Calculated properties

monoclinic NbRh in P2/m, (001) facet, 4.5-Å-thick slab
functional: HSE03
theoretical E_gap: 0.00 eV
experimental value: bulk NbRh (phase not stated): band gap 0 eV (a metal, no gap)

monoclinic BaRb2Se4Sn2 in C2/m, (010) facet, 8.5-Å-thick slab
functional: HSE12
theoretical smallest direct gap: 2.128 eV

CaAg6Ga4 in P-6m2, Cd substituting for Ga (9-fold site), 1 in 12
functional: DFT-PBEsol
density of states within about 0.4 eV of the Fermi energy: 0.364 states/eV per atom

tetragonal Ga2MoNb2 in P4/mbm, O_i^0, 30-atom cell, μi = μi(pure element)
functional: r2SCAN+D3(BJ)-ATM
defect formation energy: -2.43 eV

Cd4HgSeTe4 in Imm2, (100) surface, 6.8 Å film
functional: DFT (r2SCAN)
ionisation energy: 5.49 eV

cubic AuGeZn in F-43m, Ag_Au, on 1 of 8 sublattice sites
functional: DFT-PBEsol
density of states within about 0.4 eV of the Fermi energy: 0.280 states/eV per atom

delta-strontium metasilicate
functional: DFT-PBEsol
formation energy per atom: -3.10 eV/atom
experimental value: SrSiO3 (C2/c): formation enthalpy -1633.9 kJ/mol, or -3.3868 eV/atom (298 K)

tetragonal Ge2Ir2Nd in P4/nmm, (100) facet, 4.2-Å-thick slab
functional: DFT-PBEsol
nearest-neighbor distance averaged over all atoms: 2.528 angstrom
vertical distance between the film's topmost and bottommost nuclei: 2.728 angstrom
shortest interatomic distance d_min: 2.429 angstrom

orthorhombic zirconia (ZrO2) in Pbcn
functional: DFT (r2SCAN)
formation energy per atom: -3.71 eV/atom
experimental value: ZrO2 (monoclinic, P21/c): formation enthalpy -1100.6 kJ/mol (298 K)

TiVC in I-4m2, neutral C vacancy (next to 2 Ti and 4 V), 30-atom cell
functional: MS1
remark: doubtful: the average over energy may be far from the value at the Fermi level itself, and can even change the other way
density of states within about 0.4 eV of the Fermi energy: 0.639 states/eV per atom

trigonal Ag2CrO2 in P-3m1, V_Cr^0, 35-atom cell, μi = μi(pure element)
functional: DFT-PBEsol
defect formation energy: 3.41 eV

GeSiC2 in R3m, neutral Si vacancy, 28-atom cell, from the pure elements
functional: r2SCAN+D3(BJ)
defect formation energy: 4.27 eV

Rh3PtAl4 in P4/mmm
functional: hybrid DFT (HSE06)
density of states within about 0.4 eV of the Fermi energy: 0.222 states/eV per atom

LaSi2SrZn2, (11-20)-oriented film, about 8 Å thick, orientation given in the ordered crystal's axes, with gadolinium in place of the outermost lanthanum
functional: hybrid DFT (HSE06)
theoretical E_gap: 0.00 eV

orthorhombic CaGa2Ni in Cmcm, (001) facet, 17.2-Å-thick slab
functional: MACE-MPA-0 (machine-learned potential)
surface energy per unit area: 1.10 J/m^2

tetragonal AgInSn2 in P4/mmm, (110) facet, 11.7-Å-thick slab
functional: DFT (r2SCAN)
work function: 4.18 eV

Ni2AuAgSn4 in C2/m, neutral Sn vacancy (next to 1 Ag, 2 Au and 3 Ni), 32-atom cell
functional: hybrid DFT (HSE06)
density of states within about 0.4 eV of the Fermi energy: 0.402 states/eV per atom

monoclinic Cl2I2Zr in P2/c, V_I^0, 30-atom host supercell
functional: HSEsol
remark: doubtful
theoretical maximum bandgap in the neighbourhood of the Fermi energy: 1.473 eV

orthorhombic BaNOY in Pca21, (010) facet, 8.4-Å-thick slab
functional: HISS
remark: doubtful: it includes the strain energy of another functional's geometry
surface energy per unit area: 0.41 J/m^2

cubic tellurium (Te) in Pm-3m
functional: DFT (r2SCAN)
average volume per atom: 32.4 Å³/atom
experimental value: Te (P3121): volume 34.00 Å³/atom (diffraction)

hexagonal hafnium digermanide (HfGe2) in P6222, (0001) facet, 21.0-Å-thick slab
functional: DFT (LDA)
density of states within about 0.2 eV of the Fermi energy: 0.460 states/eV per atom

rhombohedral C4VWZr2 in R3m
functional: DFT-PBEsol
elastic modulus C33: 474.9 GPa
elastic modulus C44: 211.1 GPa
isotropic Poisson ratio (VRH): 0.242
longitudinal sound velocity vl (polycrystalline): 7.739 km s⁻¹
transverse acoustic velocity vT in polycrystalline form: 4.516 km s⁻¹
Debye temperature ΘD from the average sound velocity: 670.2 K

full-Heusler HfNi2Sn
functional: MS-B86bl
density of states within about 0.4 eV of the Fermi energy: 0.503 states/eV per atom

HgZnTe2 in I-42d, Sb substituting for Te, 1 in 16
functional: DFT (r2SCAN)
energy of substitution: 1.24 eV